Computed values

According to MACE-MPA-0 (machine-learned potential), Cs6B2S5O (space group Pm) has an average volume per atom of 49.1 Å³/atom.

According to r²SCAN+SOC, In3Al2PSb4 (space group R3m, rhombohedral) has an average volume per atom of 30.8 Å³/atom.

At the HSE12s level, V3Ag (space group Cmmm, orthorhombic) (remark: doubtful: it relaxed to a cell whose proportions differ from the given one's by over 8%) shows an average volume per atom of 14.1 Å³/atom.

At the DFT (LDA) level, ZrAgGa2 (space group P4/mmm) (at 1.5 GPa) shows an average volume per atom of 16.4 Å³/atom.

According to HISS, Ag4CuSi (space group P4/mmm, tetragonal) has an average volume per atom of 18.6 Å³/atom.

At the DFT (r2SCAN) level, GePtO4 (space group I41md, tetragonal) shows an average volume per atom of 10.1 Å³/atom.

According to DFT (r2SCAN), MgZrO3 (space group Imma, orthorhombic) has an average volume per atom of 11.8 Å³/atom.

At the MEAM (force field) level, MoPd4 (space group I4/m, tetragonal) (+2% biaxial strain in the (001) plane) shows an average volume per atom of 15.0 Å³/atom.

According to DFT (PBEsol), BeCu2SnSeS3 (space group P1) has an average volume per atom of 18.7 Å³/atom.

According to rev-vdW-DF2, BSe (space group Fmm2, orthorhombic) has an average volume per atom of 16.5 Å³/atom.

According to AM05, B2 MgLa (space group Pm-3m) has an average volume per atom of 30.0 Å³/atom. In experiments on MgLa (Pm-3m), the volume is 31.05 Å³/atom (diffraction).

At the DFT (r2SCAN) level, NbPtAl2 (space group P4/mmm, tetragonal) (-1.5% uniaxial strain along [001]) shows an average volume per atom of 15.5 Å³/atom.

At the DFT (PBEsol) level, RuCuZn2 (space group P4/mmm, tetragonal) shows an average volume per atom of 12.7 Å³/atom.

At the SG4 level, BaAgSeF (space group P4/nmm) shows an average volume per atom of 21.4 Å³/atom.

At the rVV10 level, GeTe2 (space group P21/c) shows an average volume per atom of 33.1 Å³/atom.

According to PET-OMat-S (machine-learned potential), HfCoNiGa (space group Imm2, orthorhombic) has an average volume per atom of 13.9 Å³/atom.